1. Sn₂Ir₂Ca (space group Cmme, No. 67), Sr atom occupying a Ca lattice site, 1 of 6 replaced: r2SCAN ΔE_sub -0.09 eV
2. Co₆BSi₂ (space group P6̄2m, No. 189), neutral antisite Co on the Si sublattice, supercell of 27 atoms: r²SCAN+rVV10 N(E) within ~0.4 eV of EF 0.744 states/eV per atom, degree of spin polarisation around EF -60.47 %, net spin magnetisation per cell 24.27 Bohr magnetons, largest atomic spin magnetic moment 1.827 Bohr magnetons
3. In4GaP5 (space group I-4m2), (100) surface, 4.1 Å film: vdW-DF2 (remark: doubtful: it includes the strain energy of another functional's geometry) specific surface energy 0.51 J m⁻²
4. W3MoC4 (space group P-6m2): PBEsol atomic volume 10.3 Å³ per atom
5. NbVMo3 (space group Cmcm): r²SCAN+rVV10 calculated energy gap 0.00 eV
6. CdK₂Cl₄ (space group C2/m, No. 12): optB88-vdW electron effective mass m* 0.43 m_0
7. Ga₃Al₃IrCa (space group P4mm, No. 99): SCAN+rVV10 N(E) within ~0.4 eV of EF 0.327 states/eV per atom
8. Na₂KCsSe₂ (space group P4mm, No. 99): HSE06 lattice constant a 4.888 angstrom, c-axis lattice parameter 7.988 angstrom, ρ 3.271 g cm⁻³, average nearest-neighbour interatomic distance 3.152 angstrom, mean separation ⟨d⟩ between cesium and its 9 closest neighbors 3.673 angstrom
9. CaPS₃, neutral Ca vacancy in a sheet, 40 atoms per supercell, pure elements as reference: r²SCAN+D3(BJ)-ATM formation enthalpy 7.50 eV
10. In₆ZnY (space group P4/mmm, No. 123): HSE06 N(E) within ~0.4 eV of EF 0.418 states/eV per atom
11. ordered GaTe₀.₅Se₀.₅ (space group Pnma, No. 62), 2D sheet, 2-layer-thick film: HSE06+D3 calculated direct band gap 1.983 eV, hole eff. mass (directional harmonic avg.) 2.129 m_0 [expt.: GaTe0.5Se0.5 (alloy, monoclinic, C2/m): band gap = 1.8 eV (nanostructure, photoluminescence)]
12. Ba5Se3STe (space group Imm2): HSE06 atomic volume 37.1 Å³ per atom